Ti6Ru7Al (space group R-3, no. 148)
functional: r2SCAN meta-GGA
E_f: -0.9 eV atom⁻¹

TaWC (space group P4/nmm, no. 129)
functional: r2SCAN meta-GGA
E_f: -0.5 eV atom⁻¹

Ni3ReTe8 (space group P-3m1, no. 164)
functional: r2SCAN meta-GGA
E_f: -0.1 eV atom⁻¹

Al12Ge (space group R-3, no. 148)
functional: r2SCAN meta-GGA
E_f: 0.0 eV atom⁻¹

Be11NiSe12 (space group Fdd2)
functional: r2SCANh
E_f: -0.4 eV atom⁻¹

Mo4S35 (space group P-1, no. 2)
functional: r2SCAN+D4
E_f: -0.3 eV atom⁻¹

LuNi3 (space group P-4m2)
functional: r2SCAN meta-GGA
E_f: -0.4 eV atom⁻¹

Nb5S8F2 (space group R3m, no. 160)
functional: r2SCAN+rVV10
E_f: -1.6 eV atom⁻¹

CoNi2PtSi8 (space group P4/mmm, no. 123)
functional: r2SCAN meta-GGA
E_f: -0.4 eV atom⁻¹

SrAg2Sn2Cl8 (space group Pnn2, no. 34)
functional: r2SCAN+rVV10
E_f: -1.4 eV atom⁻¹

RbSc(CO3)2 (space group R-3, no. 148)
functional: r2SCAN meta-GGA
E_f: -2.3 eV atom⁻¹

TiAl7 (space group Fm-3m)
functional: r2SCAN meta-GGA
E_f: -0.1 eV atom⁻¹

K2Cd3Te4 (space group Pm, no. 6)
functional: r2SCAN+rVV10
E_f: -0.8 eV atom⁻¹

FrMgSb (space group P4/nmm, no. 129)
functional: r2SCAN meta-GGA
E_f: -0.7 eV atom⁻¹

CsPdCu5P2 (space group P4/mmm)
functional: r2SCAN meta-GGA
E_f: -0.2 eV atom⁻¹

Ba18Bi11O44(PO4) (space group P1, no. 1)
functional: r2SCAN meta-GGA
E_f: -2.0 eV atom⁻¹

LaCuAsO (space group P4/nmm)
functional: r2SCAN meta-GGA
E_f: -1.9 eV atom⁻¹

LiHg2AlO4 (space group P2/c, no. 13)
functional: r2SCAN meta-GGA
E_f: -1.6 eV atom⁻¹

Hf3Nb2Sb3 (space group P4/nmm, no. 129)
functional: r2SCAN meta-GGA
E_f: -0.5 eV atom⁻¹

GeSi3C4 (space group P63mc, no. 186)
functional: r2SCAN meta-GGA
E_f: -0.1 eV atom⁻¹

Hg3GaF6 (space group R-3m, no. 166)
functional: r2SCAN+rVV10
E_f: -1.9 eV atom⁻¹

MgInO2 (space group R-3m, no. 166)
functional: r2SCAN+U
E_f: -1.9 eV atom⁻¹

Ag4Au4As (space group I4/mmm, no. 139)
functional: r2SCAN meta-GGA
E_f: 0.0 eV atom⁻¹

NaZr2N3 (space group Immm)
functional: DFT (PBEsol)
E_f: -1.4 eV atom⁻¹

Y5SiSe4 (space group I4/m, no. 87)
functional: r2SCAN meta-GGA
E_f: -1.9 eV atom⁻¹

alpha-MoO3 (space group Pnma), no spin
functional: r2SCAN+rVV10
E_f: -2.1 eV atom⁻¹
observed: MoO3 (Pnma): formation enthalpy = -745.3 kJ/mol (298 K, Kubaschewski thermochemical tables)

Lu20Pa3HfZrAl15C32 (space group Cm, no. 8)
functional: r2SCAN meta-GGA
E_f: -0.6 eV atom⁻¹

Mg3WN4 (space group Pmc21, no. 26)
functional: r2SCAN+rVV10
E_f: -1.1 eV atom⁻¹

Mg2InAsTe2 (space group Cmc21, no. 36)
functional: r2SCAN+rVV10
E_f: -0.8 eV atom⁻¹

Nd2NiO4 (space group I4/mmm, no. 139)
functional: r2SCAN+U
E_f: -3.0 eV atom⁻¹

TaPtAl (space group F-43m, no. 216)
functional: r2SCAN meta-GGA
E_f: -0.8 eV atom⁻¹

MoB4 (space group P63/mmc, no. 194)
functional: r2SCAN+rVV10
E_f: -0.3 eV atom⁻¹